Calculated properties

inverse spinel magnesium indium sulfide (space group Imma), on the r2SCAN structure by G₀W₀@r2SCAN => calculated minimum direct band gap 2.37 eV
trigonal antimony triiodide by PBE => cell volume per atom 49 Å^3/atom [experiment: volume 42.20 Å³/atom (diffraction)]
lithium orthoborate (Li3BO3) (space group P21/c) by r2SCAN0 => cell parameter a 3.218 angstrom, cell length b 9.087 angstrom, unit cell dimension c 8.223 angstrom, beta 100.97 degrees
CdI2-type magnesium iodide by HSE06 => cell volume per atom 39 Å^3/atom [experiment: volume 34.18 Å³/atom (150 K, diffraction)]
AgVO2(IO3)2 (space group Pccn) by PBE0 => calculated bandgap 3.8 eV
TlSe-type thallium indium diselenide by r2SCANh => formation energy from the elements -0.7 eV per atom
α-cadmium sulfate by HSE06 => calculated minimum direct band gap 5.44 eV
neodymium ditelluride (NdTe2) (space group P4/nmm) by HSEsol (remark: 4f levels left out) => calculated bandgap 0.0 eV [experiment: band gap 0.48 eV]
Ni3Sn-type lanthanum trialuminide (space group P63/mmc) by r2SCAN+rVV10 => cohesive energy E_coh 4.34 eV per atom
Ag5IO6 (space group R-3c) by PBE+D3 => formation energy from the elements -0.2 eV per atom
BaSn5 (space group P6/mmm) by LDA => cell parameter a 5.281 angstrom, unit cell dimension c 6.974 angstrom [experiment: a = 5.368, c = 7.097 Å (hexagonal, AlB2-derived variant, 300 K, powder x-ray diffraction with Si internal standard)]
TaMn2 (space group P63/mmc) by r2SCAN0 => formation energy from the elements 0.2 eV per atom [experiment: formation enthalpy -43.51 kJ/mol, or -0.1503 eV/atom (C14 Laves, MgZn2-type, high-temperature direct synthesis calorimetry)]
1T-platinum disulfide by r2SCANh => cell parameter a 3.532 angstrom, unit cell dimension c 5.730 angstrom [experiment: a = 3.54, c = 5.02 Å (CdI2 type (C6))]
NaYbP2S6 (space group P-1) by r2SCAN+D3 => spin moment per Yb atom 0.69 Bohr magnetons
chalcopyrite copper indium diselenide by r2SCAN => rigidity modulus μ of the isotropic aggregate 23.6 GPa, Young's modulus (isotropic average) 62.7 GPa, elastic constant C11 80.9 GPa, elastic constant C12 53.2 GPa, elastic constant C33 80.0 GPa, elastic constant C44 33.5 GPa [experiment: shear modulus 21.81 GPa (polycrystal, 295 K, from pulse-echo speeds of sound), Young's modulus 58.94 GPa (polycrystal, 295 K, from pulse-echo speeds of sound)]
hcp Co (space group P63/mmc) by optB88-vdW => bulk elastic modulus 221 GPa [experiment: bulk modulus 181.5 GPa]
zinc-blende HgSe (space group F-43m) by LDA => cell volume per atom 28 Å^3/atom [experiment: volume 27.98 Å³/atom (diffraction)]
orthorhombic SrPbO3 (space group Pnma), on the r2SCAN structure by G₀W₀@r2SCAN, plus r2SCAN's shift by spin-orbit coupling => calculated bandgap 1.6 eV [experiment: band gap 1.76 eV (optical)]
Th2Se5 (space group Pbcn) by HSE06 => cell parameter a 7.990 angstrom, cell length b 10.673 angstrom, unit cell dimension c 8.008 angstrom [experiment: a = 7.922, b = 10.716, c = 7.938 Å (diffraction, on the paper's own axes)]
MgCu2 (space group Fd-3m) by r2SCAN => cohesive energy E_coh 3.30 eV per atom
rock salt calcium selenide by r2SCAN+D3 (remark: of the electrons alone, at long wavelengths) => RI 2.26, Δn 0.000 [experiment: refractive index 2.292 (at 555 nm)]
iridium(III) sulfide (Ir2S3) (space group Pbcn) by B3LYP => calculated minimum direct band gap 2.17 eV
α-molybdenum trioxide (space group Pnma) by PBE0 (remark: it relaxed far from the starting structure) => calculated bandgap 4.3 eV [experiment: band gap 3.2 eV (orthorhombic alpha-MoO3)]
MgB4 (space group Pnma) by HSE06 => cell volume per atom 9 Å^3/atom [experiment: volume 9.04 Å³/atom (diffraction)]